DFT results

Calculations on ordered Ga0.8In0.2Sb (space group Imm2, orthorhombic) with LAK yield a calculated minimum direct band gap of 0.470 eV.
With BLYP, we obtain for Mg4PtCu (space group I422, tetragonal) a V/N of 19.3 Å3/atom.
With DFT (LDA), we obtain for CaZnAg4 (space group F-43m, cubic) (fixed CaMgAg4 cell) a near-Fermi-level density of states (DOS, window half-width ≈ 0.2 eV) of 0.517 states/eV per atom.
Calculations on HfV2WN4 (space group Pmm2, orthorhombic) with optB88-vdW (remark: doubtful: it includes the strain energy of another functional's geometry) yield a ΔEf of -1.29 eV atom⁻¹.
With rVV10, we obtain for Hf2SnSe4Te2 (space group C2/m) a ΔEf of -0.75 eV atom⁻¹.
Calculations on SrMgAlNbO6 (space group F-43m, cubic) with SevenNet-0 (machine-learned potential) (remark: doubtful: the cell and its end members may not have kept one structure) yield a formation energy referenced to the Fm-3m phases of Sr2AlNbO6 and Mg2AlNbO6 of 2.145 meV atom⁻¹.
With HISS, we obtain for Ca4Zn2NiRu3 (space group Cm, monoclinic) a V/N of 20.5 Å3/atom.
With r2SCAN+D3(BJ)+SOC, we obtain for V3B2 (space group P4/mbm) a V/N of 9.6 Å3/atom. In experiments on V3B2 (P4/mbm), the volume is 10.02 Å³/atom (diffraction).
Calculations on Ba2ZrTiO6 (space group Fm-3m) with SevenNet-0 (machine-learned potential) yield a ΔEf of -3.20 eV atom⁻¹.
Calculations on Zr2NbCo2 (space group Immm, orthorhombic) with DFT-HSE06 (remark: without LO-TO splitting) yield a top zone-centre optical mode of 252 1/cm.
With RS-DDH, we obtain for MgO2 (space group Pa-3, cubic) a calculated minimum direct band gap of 8.317 eV. In the lab, MgO2 (Pa-3) shows an optical gap of 4.41 eV (nanostructure, UV-Vis absorption).
With DFT-r2SCAN, we obtain for ordered V3Ge0.5Sn0.5 (space group Pm-3, cubic) a V/N of 14.2 Å3/atom.
With DFT-r2SCAN, we obtain for Nb2Ru (space group I4/mmm, tetragonal) (remark: without LO-TO splitting) a top zone-centre optical mode of 258 1/cm.
Calculations on SnClI (space group Pnma, orthorhombic) with DFT-HSE06 yield a calculated band gap of 3.15 eV.
Calculations on BaNiO3 (space group P63mc, hexagonal) ([11-20] axis strained uniaxially by -3%) with DFT-PBEsol (remark: without LO-TO splitting) yield a top zone-centre optical mode of 644 1/cm.
With DFT-r2SCAN, we obtain for InB3AsSb3 (space group P3m1, trigonal) a lowest ω_opt(Γ) (< 0 if imaginary) of 17.70 1/cm.